DFT results

crystal	symmetry	case	functional	atomic volume [A^3/atom]	experiment
tetragonal Ag2PbSiO4	No. 82	pressurized to 8 GPa	DFT (r2SCAN)	13.4	-
triclinic ZrTi2Pt2NiGe3	No. 1	ordering with P1 symmetry, 56% of pairs unlike	hybrid DFT (HSE06)	17.2	-
rhombohedral Sb2Te3	No. 167	-	SCAN	35.6	Sb2Te3 (R-3m): volume 31.24 Å³/atom (diffraction)
orthorhombic In2Te	No. 63	pressurized to 4 GPa	DFT (PBEsol)	26.7	-
kesterite Cu2ZnSnSe4	No. 82	-3% [100] uniaxial strain	vdW-DF2	26.2	unstrained Cu2ZnSnSe4 (I-42m): volume 22.93 Å³/atom (diffraction)
SnGeTe3	P-31m	-	rev-vdW-DF2	31.6	-
cubic Laves phase YCo2	-	-	DFT (PBEsol)	14.6	volume 15.65 Å³/atom (diffraction)
monoclinic Ga2Al4P3As3	No. 8	-	MACE-MPA-0 (machine-learned potential)	22.0	-
trigonal La2Au6Si	No. 164	-	optB88-vdW	21.5	-
alpha′-Ag3In	-	+2.4% [110] uniaxial strain	vdW-DF-cx	18.3	unstrained Ag3In (Pm-3m): volume 17.79 Å³/atom (diffraction)
Pb2ZnHgTe4	P2/m	at 3 GPa	DFT (r2SCAN)	28.5	-
tetragonal AgCuHgSiSe4	No. 82	-	r2SCAN+rVV10	23.8	-